Simulation summary

According to DFT (r2SCAN), orthorhombic MgLi2GeO4 (Pmn2_1) (temp. 300 K) has an ω at 50% κ_ph accumulation of 89 1/cm and an ω at 90% κ_ph accumulation of 260 1/cm.

According to r2SCAN + SOC, electron carriers in titanite (TiCaSiO5) (C2/c) has a thermopower at 900 K for a doping level of 1e+18 cm⁻³ of -841 μV K⁻¹, a thermopower at 900 K for a doping level of 1e+19 cm⁻³ of -643 μV K⁻¹, a thermopower at 900 K for a doping level of 1e+20 cm⁻³ of -445 μV K⁻¹ and a thermopower at 900 K for a doping level of 1e+21 cm⁻³ of -252 μV K⁻¹.

At the PBEsol+U level, wolframite WNiO4 (remark: without LO-TO splitting) shows a maximum zone-center phonon frequency (no LO-TO splitting) of 880 1/cm. Measurements on it find a highest zone-centre phonon of 892 cm⁻¹ (monoclinic wolframite, single crystal, 300 K, polarized Raman scattering).

According to DFT (r2SCAN), monoclinic Hf2Na5F13 (C2/m) has a max. phonon frequency of 596 1/cm, a highest Γ-point LO phonon wavenumber of 596 1/cm, an average phonon frequency of 256 1/cm, a Debye temperature from the first moment of the phonon density of states of 492 K, a largest phonon DOS gap of 21 1/cm and an energy of zero-point lattice vibrations of 47.7 meV atom⁻¹.

At the DFT (r2SCAN) level, orthorhombic GaInN2 (Pmc2_1) shows a percentage lattice strain Δa/a at 1% volume dilatation of 0.37, an axial strain ε_b (%) at a volume strain of 1% of 0.32 and a Δc/c (%) per 1% ΔV/V of 0.32.

According to r2SCAN+U, rhombohedral VFeF6 (R-3) (temp. 300 K) has a 100 × F_cubic/F_harmonic at classical thermal displacements of 19, a 100 × τ_4ph⁻¹/τ_total⁻¹ for heat-carrying modes of 10 and a coherence contribution to lattice thermal conductivity in percent of 6.

At the r2SCAN + SOC level, valence-band holes in defect chalcopyrite Al2CdS4 shows a thermopower at 600 K for a doping level of 1e+18 cm⁻³ of 827 μV K⁻¹, a thermopower at 600 K for a doping level of 1e+19 cm⁻³ of 629 μV K⁻¹, a thermopower at 600 K for a doping level of 1e+20 cm⁻³ of 431 μV K⁻¹ and a thermopower at 600 K for a doping level of 1e+21 cm⁻³ of 233 μV K⁻¹.

According to r2SCAN+U, orthorhombic CrLi3O4 (P2_12_12_1) has a max. phonon frequency of 919 1/cm, a highest Γ-point LO phonon wavenumber of 919 1/cm, an average phonon frequency of 413 1/cm, a Debye temperature from the first moment of the phonon density of states of 792 K, a largest phonon DOS gap of 177 1/cm and an energy of zero-point lattice vibrations of 76.8 meV atom⁻¹.

At the r2SCAN+rVV10 and r2SCAN level, r-BS shows a ⟨ħω_LO⟩ of 84 meV.

At the DFT (r2SCAN) level, triclinic Tb2CuS2O14Te2 (P-1) (temp. 600 K) shows an ω at 50% κ_ph accumulation of 45 1/cm and an ω at 90% κ_ph accumulation of 318 1/cm.

According to HSE06 + SOC, electrons in C12H14O16Zn3 (P-1) (remark: The electrons are so heavy that they may hop rather than move in bands, which the calculation assumes) has a thermopower at 900 K for a doping level of 1e+18 cm⁻³ of -797 μV K⁻¹, a thermopower at 900 K for a doping level of 1e+19 cm⁻³ of -599 μV K⁻¹, a thermopower at 900 K for a doping level of 1e+20 cm⁻³ of -400 μV K⁻¹ and a thermopower at 900 K for a doping level of 1e+21 cm⁻³ of -200 μV K⁻¹.

According to DFT (r2SCAN), Ga3Na4Si3O12Br sodalite (temp. 600 K) has an ω at 50% κ_ph accumulation of 34 1/cm and an ω at 90% κ_ph accumulation of 89 1/cm.

According to DFT (r2SCAN), K3Pt2O4 (Cmcm) has an average phonon frequency of 256 1/cm, a Debye temperature from the first moment of the phonon density of states of 491 K, a largest phonon DOS gap of 57 1/cm, an energy of zero-point lattice vibrations of 47.6 meV atom⁻¹ and a c_v at 298 K of 0.334 J g⁻¹ K⁻¹.

At the r2SCAN + SOC level, valence-band holes in monoclinic Ba2SiP2 (P2_1/c) (remark: The undoped crystal's own electrons and holes change the coefficient by 10 μV/K or more up to 10¹⁸ per cm³ at 600 K and up to 10¹⁹ at 900 K, and the second set's often at heavier doping and lower temperature too. Those values, of which some even have their sign reversed, hang on the gap, and on giving electrons and holes the same relaxation time. r2SCAN usually makes a gap too narrow. HSE06 gives these bands a gap of 0.80 eV) shows a peak relaxation-time-normalized power factor at 300 K of 4.3 ×10¹⁰ W/(m K² s), a peak relaxation-time-normalized power factor at 600 K of 11 ×10¹⁰ W/(m K² s) and a peak relaxation-time-normalized power factor at 900 K of 16 ×10¹⁰ W/(m K² s).

At the r2SCAN+U level, monoclinic NiZnSi2O6 (C2/c) (remark: without LO-TO splitting) shows a maximum zone-center phonon frequency (no LO-TO splitting) of 1066 1/cm.

At the DFT (r2SCAN) level, tetragonal CdO (I4/mcm) (temp. 300 K) shows a κ_L along a in a single 100 nm grain of 3.2 W/m-K, a κ_L ∥ b (within one 100 nm grain) of 3.2 W/m-K and a κ_L along c in a single 100 nm grain of 6.6 W/m-K.

According to r2SCAN and r2SCAN+rVV10, Sr2Ca2SbAsO (I4mm) has a maximum Pockels coefficient r_max of 2.21 pm/V, a max. electro-optic FOM (n³r) of 43.3 pm/V and a maximum electro-optic figure of merit n³r/ε (ε along the field) of 2.48 pm/V.

According to HSE06 + SOC, electron carriers in orthorhombic Al2InN3 (Cmc2_1) has a thermopower at 900 K for a doping level of 1e+18 cm⁻³ of -476 μV K⁻¹, a thermopower at 900 K for a doping level of 1e+19 cm⁻³ of -281 μV K⁻¹ and a thermopower at 900 K for a doping level of 1e+20 cm⁻³ of -114 μV K⁻¹.

According to r2SCAN + SOC, rhombohedral SnZnAsP (R3m) (remark: The undoped crystal's own electrons and holes change the coefficient by 10 μV/K or more up to 10¹⁹ per cm³ at 600 K and up to 10¹⁹ at 900 K, and the second set's often at heavier doping and lower temperature too. Those values, of which some even have their sign reversed, hang on the gap, and on giving electrons and holes the same relaxation time. r2SCAN usually makes a gap too narrow. HSE06 gives these bands a gap of 0.57 eV) has an intrinsic S at T = 300 K (DOS scattering model) of -385 μV K⁻¹, an intrinsic S at T = 600 K (DOS scattering model) of -193 μV K⁻¹ and an intrinsic S at T = 900 K (DOS scattering model) of -138 μV K⁻¹.

According to DFT (r2SCAN), triclinic hilgardite (Ca2B5O9Cl·H2O) (P1) has an electron Fröhlich coupling constant of 3.04, an electron-polaron binding energy E_b of 195 meV, an electron polaron effective mass of 1.1 m₀ and a ⟨ħω_LO⟩ of 61 meV.

According to DFT (r2SCAN), Ca6Co(CN2)2N3 (P21212) has an rms vibrational amplitude of Ca in the a direction at 298 K of 0.088 Å, a r.m.s. amplitude of vibration of calcium parallel to the b axis at 298 K of 0.090 Å, a Ca c-axis RMS displacement at 298 K of 0.090 Å, an rms vibrational amplitude of Co in the a direction at 298 K of 0.075 Å, a r.m.s. amplitude of vibration of cobalt parallel to the b axis at 298 K of 0.084 Å and a Co c-axis RMS displacement at 298 K of 0.087 Å.

According to r2SCAN + SOC, valence-band holes in monoclinic ZrPbTl2S4 (C2/c) (remark: The undoped crystal's own electrons and holes change the coefficient by 10 μV/K or more up to 10¹⁸ per cm³ at 900 K, and the second set's often at heavier doping and lower temperature too. Those values hang on the gap, and on giving electrons and holes the same relaxation time. r2SCAN usually makes a gap too narrow. HSE06 gives these bands a gap of 1.19 eV) has a thermopower at 900 K for a doping level of 1e+18 cm⁻³ of 528 μV K⁻¹, a thermopower at 900 K for a doping level of 1e+19 cm⁻³ of 349 μV K⁻¹, a thermopower at 900 K for a doping level of 1e+20 cm⁻³ of 179 μV K⁻¹ and a thermopower at 900 K for a doping level of 1e+21 cm⁻³ of 86 μV K⁻¹.

According to r2SCAN and r2SCAN+rVV10, monoclinic Sr5BaTe6 (C2/m) has an ε_s of 10.4.

According to DFT (r2SCAN), tetragonal SnCrPdO6 (P4_2nm) (temp. 300 K) has a median mean free path of heat-carrying phonons of 59 nm, a median heat-carrier speed of 3.7 km/s and a median lifetime of the phonons responsible for heat conduction of 14 ps.

At the DFT (r2SCAN) level, Ba2NF (R-3m) (remark: without LO-TO splitting) shows a maximum zone-center phonon frequency (no LO-TO splitting) of 391 1/cm.

According to r2SCAN+U, monoclinic FeCuAg2F7 (C2/c) has a max. phonon frequency of 584 1/cm, an average phonon frequency of 229 1/cm, a Debye temperature from the first moment of the phonon density of states of 439 K, a largest phonon DOS gap of 14 1/cm, an energy of zero-point lattice vibrations of 42.5 meV atom⁻¹ and a c_v at 298 K of 0.515 J g⁻¹ K⁻¹.

At the DFT (r2SCAN) level, TlPrMo2O8 (P4/nnc) (at 300 K) shows a median mean free path of heat-carrying phonons of 2.7 nm, a median heat-carrier speed of 1.5 km/s and a median lifetime of the phonons responsible for heat conduction of 1.7 ps.

According to DFT (r2SCAN), monoclinic VAlO4 (P2/c) has a ⟨ħω_LO⟩ of 90 meV.

According to DFT (r2SCAN), orthorhombic V2CaBaO7 (Pnma) (temp. 300 K) has a 100 × F_cubic/F_harmonic at classical thermal displacements of 15, a 100 × τ_4ph⁻¹/τ_total⁻¹ for heat-carrying modes of 25 and a coherence contribution to lattice thermal conductivity in percent of 51.

According to DFT (r2SCAN), trigonal MnZn3S4 (P3m1) (temp. 600 K) has a 100 × F_cubic/F_harmonic at classical thermal displacements of 30, a 100 × τ_4ph⁻¹/τ_total⁻¹ for heat-carrying modes of 34 and a coherence contribution to lattice thermal conductivity in percent of 2.

According to DFT (r2SCAN), trigonal PtBaGeO6 (P312) has a NN Ge–O separation of 1.90 Å, a NN Pt–O separation of 1.95 Å and a NN Ba–O separation of 2.68 Å.

At the DFT (r2SCAN) level, monoclinic SnNa3Si3O9F (C2/m) (temp. 600 K) shows an ω at 50% κ_ph accumulation of 55 1/cm and an ω at 90% κ_ph accumulation of 308 1/cm.